{"formula": "cubic perovskite BiAlO₃", "sg": "#221", "xc": "PBEsol", "average volume per atom [Å³/atom]": 11}
{"formula": "Ti-Cu-Ga compound TiCu₂Ga₅", "sg": "#139", "case": "+1% equibiaxial strain in (001)", "xc": "r²SCAN", "unit-cell parameter a [angstrom]": 3.873, "unit-cell edge length c [angstrom]": 15.44, "crystal density [g/cc]": 7.512, "average nearest-neighbor distance [angstrom]": 2.630, "shortest Cu nearest-neighbour distance [angstrom]": 2.594, "largest Cu–ligand distance in the first coordination shell [angstrom]": 2.739}
{"formula": "rubidium mercury tin sulfide Rb₂Hg₃Sn₂S₈", "sg": "#2", "xc": "HSE06", "remark": "doubtful: it relaxed to a cell whose proportions differ from the given one's by over 8%", "average volume per atom [Å³/atom]": 32}
{"formula": "Cr₃Mo₃W₆C₇N₅", "sg": "#1", "case": "biaxially strained by +1% in the (001) plane, cell otherwise fixed", "xc": "r2SCAN+SOC", "calculated Eg [eV]": 0.0}
{"formula": "magnesium zinc germanide MgZnGe", "sg": "#194", "xc": "HSE06", "remark": "doubtful", "average DOS within approximately ±0.2 eV of the Fermi level [states/eV per atom]": 0.125}
{"formula": "SrBr2", "sg": "R-3m", "xc": "PET-OMat-S+D3(BJ) (machine-learned potential)", "average volume per atom [Å³/atom]": 36, "measured": "SrBr2 (P4/n): volume 32.22 Å³/atom (diffraction)"}
{"formula": "Ta-Pt-Sn compound TaPt₆Sn", "sg": "#123", "xc": "LDA", "average DOS within approximately ±0.2 eV of the Fermi level [states/eV per atom]": 0.552}
{"formula": "CsCl-type SrS", "case": "under 1.5 GPa pressure", "xc": "HSE06", "calculated Eg [eV]": 2.7, "measured": "SrS (Fm-3m) at ambient pressure: band gap 4.32 eV (an indirect gap, at an unstated temperature)"}